First-principles data

We ran DFT-PBEsol on NbV2Si (Ama2, #40) and found that its bulk modulus B is 200 GPa.

When gallium vanadate (GaVO4) (Pnc2, #30) (fixed GaNbO4 cell) is calculated with DFT-HSE06, the calculated E_gap is 3.09 eV.

We ran HSE06+D3 on mercury(I) iodide (HgI) (I4/mmm, #139) and found that its calculated E_g^dir is 2.758 eV.

We ran DFT-PBEsol on PtCu3 (Pm-3m) (-1.5% uniaxial strain along [110]) (remark: doubtful) and found that its Fermi-surface average of v_F is 5.098 10⁵ m/s.

We ran evGW@r2SCAN on La4Ti3O12 (R-3, #148) ((0001) in-plane biaxial strain of +1.6%, no out-of-plane cell relaxation) and found that its calculated E_gap is 5.54 eV. As measured, unstrained La4Ti3O12 (R-3) has a band gap of 3.95 eV (powder, diffuse reflectance onset).

We ran rigid-ion Morse (force field) on SrZn2O3 (Immm, #71) and found that its average volume per atom is 12.1 Å3/atom.

We ran HSE06+D3(BJ) on C12H8AgN5Se3 (C2, #5) and found that its calculated E_g^dir is 1.321 eV and its direction-averaged hole mass m_h (harmonic mean) is 0.710 m0.

When C10H12O8 (P-1, #2) (P = 1.5 GPa) is calculated with HSE06+D3(BJ), the calculated E_gap is 4.58 eV.

We ran WC on Ba5SrLa2Sn8 (I4/mmm) (remark: doubtful: it includes the strain energy of another functional's geometry) and found that its formation energy from the elements is -0.70 eV per atom.

We ran PET-OMat-S (machine-learned potential) on PtRh5Al6 (Cmmm, #65) and found that its G_H is 69.00 GPa, its Hill-averaged Young's modulus is 184.4 GPa, its Hill-averaged Poisson ratio is 0.336, its aggregate compressional wave velocity V_P is 5.641 km s⁻¹, its S-wave velocity of the polycrystalline material is 2.802 km s⁻¹ and its Debye temperature from elastic constants is 391.1 K.

We ran rVV10 on BTe3O3F15 (P63/m, #176) (+1.5% equibiaxial strain in (0001)) and found that its energy relative to the unstrained structure is 0.903 meV per atom and its mean in-plane normal stress in the tension-positive convention is 0.619 GPa.

We ran MACE-MPA-0 (machine-learned potential) on WMn2B4 (Immm, #71) (+1.5% equibiaxial strain in (010)) and found that its average volume per atom is 8.5 Å3/atom.

We ran DFT-r2SCAN on Cd4ZnS5 (I-4m2, #119) and found that its direction-averaged hole mass m_h (harmonic mean) is 0.371 m0.

When Hf4TiS5Se5 (P3m1) (+1% biaxial strain in the (0001) plane) is calculated with r2SCANh, the calculated E_gap is 0.85 eV.

We ran MS0 on FeS6F2 (P-1, #2) (opposite spins on successive (001) layers) and found that its net spin moment is 0.00 μ_B/atom.

We ran DFT-HSE06 on Zr3Ga3Al2 (Pmmm) and found that its Debye temperature from elastic constants is 437.6 K.